Computed values

Task: estimate the MACE-MPA-0 (machine-learned potential) result for CHfW in Pnma.
Answer: compression modulus 221 GPa

Task: estimate the MACE-MPA-0 (machine-learned potential) result for Hg3MgSeTe3 in P4/mmm.
Answer: compression modulus 44 GPa

Q: What does MACE-MPA-0 (machine-learned potential) give for BeHgTe4Zn2 in Pm?
A: The compression modulus is 47 GPa.

Experimentally, ZrSiO4 (zircon, I41/amd) has a bulk modulus of 224.9 GPa (single crystal, 300 K, single-crystal X-ray diffraction in diamond-anvil cell).
Task: estimate the PET-MAD-S 1.6 (machine-learned potential) result for ZrSiO4 in Cmmm.
Answer: compression modulus 251 GPa

Q: What does DFT (PBEsol) give for InAlAsP in Pmm2?
A: The compression modulus is 70 GPa.

Q: What does PET-OMat-S (machine-learned potential) give for CrN2Ti in Fd-3m?
A: The compression modulus is 226 GPa.

Task: estimate the PET-MAD-S 1.6 (machine-learned potential) result for Ga3NPAs in P3m1.
Answer: compression modulus 93 GPa

Q: What does PET-OMat-S (machine-learned potential) give for Al2AsP in R3m?
A: The compression modulus is 74 GPa.

When SSiZr (P4/nmm) is measured, the bulk modulus is 141 GPa (tetragonal PbFCl-type, high-pressure synchrotron XRD).
Q: What does DFT-LDA give for SSiZr in P4/nmm?
A: The compression modulus is 150 GPa.

Task: estimate the MACE-MPA-0 (machine-learned potential) result for GaN3Sc2 in P-6m2.
Answer: compression modulus 146 GPa

Q: What does MACE-MPA-0 (machine-learned potential) give for CHfN2Zr2 in I4mm?
A: The compression modulus is 261 GPa.

Task: estimate the DFT-LDA result for CdS6Zn5 in P3m1.
Answer: compression modulus 82 GPa

Experiment gives Pd (Fm-3m) a bulk modulus of 189 GPa (fcc).
Task: estimate the DFT (PBEsol) result for Pd in Fm-3m.
Answer: compression modulus 207 GPa

Q: What does PET-OMAD-S (machine-learned potential) give for TaZn3 in Pm-3m?
A: The compression modulus is 127 GPa.

Q: What does MACE-MPA-0 (machine-learned potential) give for ScTi3C4 in Cmmm?
A: The compression modulus is 219 GPa.

Task: estimate the DFT (PBE) result for Hg3SSeTe in P3m1 (on the lattice of Cd3SSeTe).
Answer: compression modulus 47 GPa

In experiments on Fe (bcc, Im-3m), the bulk modulus is 169.8 GPa.
Task: estimate the DFT (PBEsol) result for Fe in Fm-3m (remark: doubtful).
Answer: compression modulus 320 GPa

Q: What does DFT (PBE) give for InN2Y in P4/nmm?
A: The compression modulus is 154 GPa.

Task: estimate the DFT (PBEsol) result for BiGeScTe4 in Cmme.
Answer: compression modulus 47 GPa

In experiments on AsGa (F-43m), the bulk modulus is 75.3 GPa (298 K, adiabatic).
Q: What does GFN1-xTB (tight binding) give for rock-salt AsGa?
A: The compression modulus is 68 GPa.

Q: What does SevenNet-0 (machine-learned potential) give for Ag2ZnSnS4 in I-42m?
A: The compression modulus is 51 GPa.

In the lab, SeSn (alpha-SeSn, GeS type, orthorhombic Pnma) shows a bulk modulus of 31.1 GPa (synchrotron powder XRD in DAC).
Q: What does DFT-LDA give for NaCl-type SeSn?
A: The compression modulus is 60 GPa.

Task: estimate the PET-OMat-S (machine-learned potential) result for CdNiS2 in R3m.
Answer: compression modulus 66 GPa

In experiments on Ag (fcc, Fm-3m), the bulk modulus is 101 GPa (298 K).
Task: estimate the PET-OMAD-S (machine-learned potential) result for hcp Ag (initial structure: hcp).
Answer: compression modulus 115 GPa

Task: estimate the r2SCAN+SOC result for Li7Sn2 in Cmmm.
Answer: compression modulus 29 GPa

Task: estimate the MACE-MPA-0 (machine-learned potential) result for O4TaTi in P2_1/c.
Answer: compression modulus 229 GPa

Task: estimate the DFT (PBEsol) result for Li2TaNbO6 in R-3.
Answer: compression modulus 149 GPa

Experimentally, InSe (Fm-3m) has a bulk modulus of 51.2 GPa (rock-salt, high-pressure phase, equation of state extrapolated to zero pressure, powder XRD).
Task: estimate the DFT (PBEsol) result for rock-salt InSe in Fm-3m.
Answer: compression modulus 60 GPa

In the lab, Ti (P63/mmc) shows a bulk modulus of 107.3 GPa (300 K).
Q: What does revPBE give for fcc Ti?
A: The compression modulus is 103 GPa.

Q: What does r2SCAN meta-GGA give for AgTlTe in Pnma?
A: The compression modulus is 39 GPa.

Task: estimate the SevenNet-l3i5 (machine-learned potential) result for CaZn3O4 in P3m1.
Answer: compression modulus 108 GPa

Task: estimate the DFT (PBE) result for N4Sc3Ti in Pm-3m (at the lattice parameters of YSc3N4).
Answer: compression modulus 123 GPa